DFT results

| Compound | Space group | System | Functional | Remark | Result | measured |
|---|---|---|---|---|---|---|
| Ge₃Si | C2/m | - | PET-MAD-S 1.6 (machine-learned potential) | - | lowest optical phonon at the zone centre (negative if imaginary) 67.53 cm⁻¹ | - |
| Ge2STe | P4/mmm | - | revTPSS | - | volume 23.2 Å³/atom | - |
| Ti₂HgC₂ (titanium mercury carbide) | P4mm | - | MACE-MPA-0 (machine-learned potential) | - | formation energy 0.07 eV/atom | - |
| CdZn₂O₃ (cadmium zinc oxide) | I4̄m2 | under biaxial strain of +1.5% in the (001) plane, other dimensions fixed | DFT (PBE) | - | computed band gap 0.18 eV | - |
| CCrNTi | R3m | - | r2SCAN meta-GGA | not the ground state | magnetic moment 0.63 μB/atom | - |
| PbO | - | sheet, +1% biaxial strain in its plane | DFT (PBEsol) | - | lowest optical phonon at the zone centre (negative if imaginary) 78.77 cm⁻¹ | - |
| LuGaGe (lutetium gallium germanide) | P6̄m2 | in the unit cell of NdGaGe | DFT (PBE) | - | computed band gap 0.00 eV | - |
| MoS₂Se₂W | Pm | -1.5% biaxial strain parallel to (001) | HSE06@PBE | - | computed smallest direct gap 1.530 eV | MoS2Se2W (alloy, P63/mmc): optical gap 1.74 eV (nanostructure, UV-Vis absorbance) |